{"compound": "HfWN2", "space_group": "No. 156", "method": "PET-OMat-S (machine-learned potential)", "G_VRH [GPa]": 35.09, "isotropic Young's modulus in the Voigt–Reuss–Hill (VRH) scheme [GPa]": 99.64, "C11 [GPa]": 228.6, "C12 [GPa]": 159.1, "C13 [GPa]": 199.8, "C33 [GPa]": 416.3}
{"compound": "tungsten disulphide", "system": "nanosheet", "method": "HSE06@PBE", "ionisation energy [eV]": 5.9}
{"compound": "ordered Ge2.5Sn0.5N4", "space_group": "No. 6", "system": "(100) in-plane biaxial strain of +0.5%", "method": "PBE", "distance from tin to the furthest atom in its first coordination sphere [angstrom]": 2.045, "strain along the (100) plane normal [%]": -0.412}
{"compound": "MnPt5Ni6", "space_group": "No. 123", "method": "r2SCAN", "E_form [eV per atom]": -0.2}
{"compound": "graphite (carbon)", "space_group": "No. 194", "system": "biaxially strained by +3% in the (0001) plane, cell otherwise fixed", "method": "LDA", "remark": "without LO-TO splitting", "highest optical phonon frequency at Γ [cm-1]": 1391, "observed": "unstrained C (P63/mmc): highest zone-centre phonon 1338 cm⁻¹ (polycrystal, UV Raman)"}
{"compound": "GaAl2P2Sb", "space_group": "No. 44", "system": "in the GaAl2P2As lattice", "method": "vdW-DF", "calculated smallest valence-to-conduction band gap at the same k-point [eV]": 0.939}
{"compound": "PtNiSi", "space_group": "No. 156", "method": "MACE-MPA-0 (machine-learned potential)", "lowest zone-center optical phonon frequency (negative if imaginary) [cm-1]": 88.79}
{"compound": "lithium zinc thiophosphate", "space_group": "No. 82", "system": "under 0.5 GPa", "method": "PBE", "calculated band gap [eV]": 2.7, "observed": "LiZnPS4 (I-4) at ambient pressure: band gap 3.38 eV (powder, optical gap)"}
{"compound": "ScFeGe", "space_group": "No. 189", "system": "(10-10) in-plane biaxial strain of -1%", "method": "PET-OMat-S (machine-learned potential)", "strain energy [meV atom⁻¹]": 1.797, "avg. in-plane stress (+ = tension) [GPa]": -1.764}
{"compound": "Zr3TaAl2C2", "space_group": "No. 156", "system": "uniaxially strained by +1.5% along [0001]", "method": "CHGNet 0.3.0 (machine-learned potential)", "strain energy [meV atom⁻¹]": 1.149, "uniaxial stress (tension positive) [GPa]": 1.399}
{"compound": "Au3Ge", "space_group": "Fm-3m", "system": "at 15 GPa", "method": "PET-OMat-S (machine-learned potential)", "cell volume per atom [A^3/atom]": 16}
{"compound": "rock-salt lanthanum mononitride", "space_group": "No. 225", "system": "uniaxially strained by +1.2% along [001]", "method": "PBEsol", "strain energy [meV atom⁻¹]": 1.120, "uniaxial stress (tension positive) [GPa]": 1.941}
{"compound": "AgCdN", "space_group": "P63/mmc", "method": "r2SCAN", "cell volume per atom [A^3/atom]": 16}
{"compound": "wurtzite AlAs", "space_group": "P63mc", "system": "+0.75% uniaxial strain along [1-100]", "method": "GW (G0W0 from PBEsol)", "calculated smallest valence-to-conduction band gap at the same k-point [eV]": 2.522, "observed": "unstrained AlAs (phase not stated): smallest direct gap 3.13 eV (4 K)"}
{"compound": "MnZnO2", "space_group": "No. 26", "system": "(001) in-plane biaxial strain of -2%", "method": "PBE", "calculated band gap [eV]": 0.0}
{"compound": "InAl5", "space_group": "No. 10", "method": "PBE", "ρ_calc [g/cm³]": 3.764, "average nearest-neighbor distance [angstrom]": 2.861, "a [angstrom]": 5.133, "b-axis lattice constant [angstrom]": 2.980, "c lattice constant [angstrom]": 7.204, "angle β between the conventional lattice vectors a and c [deg]": 90.69}
{"compound": "wurtzite boron monophosphide", "system": "(0001) in-plane biaxial strain of -0.5%", "method": "GW (G0W0 from PBE)", "calculated band gap [eV]": 1.6, "observed": "unstrained BP (F-43m): band gap 2.0 eV (298 K)"}
{"compound": "TiSnSe4", "space_group": "No. 156", "system": "uniaxially strained by +1.5% along [0001]", "method": "PET-MAD-S 1.6+D3(BJ) (machine-learned potential)", "cell volume per atom [A^3/atom]": 25}
{"compound": "CoOCl", "system": "sheet", "method": "AM05", "remark": "doubtful", "average DOS within approximately ±0.2 eV of the Fermi level [states/eV per atom]": 0.262}
{"compound": "Ti2Nb3CrN6", "space_group": "P3m1", "system": "+1% uniaxial strain along [11-20]", "method": "PET-OMat-S (machine-learned potential)", "cell volume per atom [A^3/atom]": 10}
{"compound": "wurtzite InAs", "space_group": "P63mc", "method": "GFN1-xTB (tight binding)", "G_VRH [GPa]": 14.37, "isotropic Young's modulus in the Voigt–Reuss–Hill (VRH) scheme [GPa]": 39.54, "C11 [GPa]": 72.43, "C12 [GPa]": 45.34, "C13 [GPa]": 37.73, "C33 [GPa]": 91.20, "observed": "InAs (F-43m): shear modulus 29.5 GPa (isotropic average of measured elastic constants), Young's modulus 76 GPa (polycrystal)"}
{"compound": "LaYTi2Se6", "space_group": "No. 225", "method": "PBEsol", "cell volume per atom [A^3/atom]": 23}
{"compound": "TaMnRuAl", "space_group": "No. 216", "system": "biaxially strained by -1.5% in the (001) plane, cell otherwise fixed", "method": "PBE", "average DOS within approximately ±0.2 eV of the Fermi level [states/eV per atom]": 0.818, "mean Fermi velocity ⟨vF⟩ [10⁵ m/s]": 2.206, "spin polarisation near the Fermi level [%]": -85.08, "maximum local spin moment [μB]": 0.911, "strain energy [meV atom⁻¹]": 11.03, "avg. in-plane stress (+ = tension) [GPa]": -8.508}
{"compound": "MgCuSSe", "space_group": "No. 156", "method": "r2SCAN", "lowest zone-center optical phonon frequency (negative if imaginary) [cm-1]": 65.12}
{"compound": "ordered Ge1.5Si1.5N4", "space_group": "No. 6", "system": "biaxially strained by -1.5% in the (100) plane, cell otherwise fixed", "method": "PBEsol", "calculated smallest valence-to-conduction band gap at the same k-point [eV]": 3.582}
{"compound": "W2MoS3Se3", "system": "nanosheet, uniaxial strain of -1.2% in the sheet plane, transverse to the shortest primitive vector", "method": "PBEsol", "a [angstrom]": 3.214, "b-axis lattice constant [angstrom]": 16.43, "average nearest-neighbor distance [angstrom]": 2.427, "out-of-plane distance between the outermost atoms [angstrom]": 3.437, "minimum first-shell distance around W [angstrom]": 2.376, "distance from tungsten to the furthest atom in its first coordination sphere [angstrom]": 2.523}
{"compound": "ordered Ta0.5Nb0.5N", "space_group": "No. 5", "system": "uniaxially strained by -1.2% along [100]", "method": "revTPSS", "strain energy [meV atom⁻¹]": 3.233, "uniaxial stress (tension positive) [GPa]": -7.784}
{"compound": "tetragonal rutile vanadium(IV) oxide", "method": "PBEsol", "average DOS within approximately ±0.2 eV of the Fermi level [states/eV per atom]": 0.502, "spin polarisation near the Fermi level [%]": 82.17, "G_VRH [GPa]": 119.4, "isotropic Young's modulus in the Voigt–Reuss–Hill (VRH) scheme [GPa]": 308.8, "C11 [GPa]": 328.5, "C12 [GPa]": 243.2}
{"compound": "Ta4BC", "space_group": "I422", "method": "PBEsol", "average DOS within approximately ±0.4 eV of the Fermi level [states/eV per atom]": 0.433}
{"compound": "InBNP", "space_group": "No. 156", "method": "r²SCAN+rVV10", "average DOS within approximately ±0.2 eV of the Fermi level [states/eV per atom]": 0.182, "mean Fermi velocity ⟨vF⟩ [10⁵ m/s]": 10.68}
{"compound": "Sc3La", "space_group": "No. 225", "method": "PET-MAD-S 1.6 (machine-learned potential)", "remark": "without LO-TO splitting", "highest optical phonon frequency at Γ [cm-1]": 169}
{"compound": "Pb2AlTaO6", "space_group": "No. 123", "method": "MACE-MPA-0 (machine-learned potential)", "remark": "without LO-TO splitting", "highest optical phonon frequency at Γ [cm-1]": 676}